DFT results

| crystal | space group | theory | atomic volume [Å³ per atom] | measured |
|---|---|---|---|---|
| NaInSe2 | R-3m | r2SCAN | 24.1 | volume = 23.79 Å³/atom (diffraction) |
| Ba₂SnSe₂S₂ | P2₁/m | r²SCAN+rVV10 | 30.7 | - |
| K₃Gd(BH₄)₆ | P2₁/c | r2SCAN | 10.5 | - |
| langasite-type La₃Ga₅GeO₁₄ | - | r2SCAN | 12.9 | - |
| Y2(CO3)3 | I213 | r2SCAN | 13.6 | - |
| CaCo₂P₂ | I4/mmm | r2SCAN | 14.1 | - |
| ZnNi2O4 | I41/a | r²SCAN+U | 9.8 | - |
| NaFeF₃ | Cmcm | r²SCAN+U | 11.7 | volume = 11.95 Å³/atom (300 K, diffraction) |
| YNbN₂ | P6₃/mmc | r2SCAN | 12.2 | - |
| Ba₂Cu₂Cd₂S₅ | C2/m | r2SCAN | 23.1 | - |
| pyrochlore Y₂Pt₂O₇ | - | r2SCAN | 12.0 | - |
| alpha-MnAs | - | r2SCAN | 17.4 | MnAs (Pnma): volume = 16.73 Å³/atom (diffraction) |